DFT results

* zinc-blende ZnS in F-43m: DFT-PBEsol shear modulus (Hill average) 34.55 GPa, Young's modulus (Hill average) 90.60 GPa, elastic constant C11 107.9 GPa, elastic constant C12 66.10 GPa, elastic constant C44 48.40 GPa; vs experiment: shear modulus 31.5 GPa (295 K, Voigt-Reuss-Hill average of measured elastic constants), Young's modulus 74 GPa (polycrystal, standard CVD), C11 98.1 GPa (zinc blende), C12 65.3 GPa (single crystal, 300 K), C44 44.8 GPa (zincblende)
* B1 scandium antimonide: AM05 bulk modulus 72 GPa; vs experiment: bulk modulus 58 GPa
* cubic aluminum phosphide, +2% biaxial strain in (001), no Poisson relaxation: DFT-PBE energy relative to the unstrained cell 9.172 meV/atom, mean in-plane stress, positive in tension 3.444 GPa
* NaSbF<sub>6</sub> (sodium hexafluoroantimonate) in Fm-3m, pressure: 5 GPa: DFT-PBEsol lowest optical phonon at the zone centre (negative if imaginary) -88.13 cm⁻¹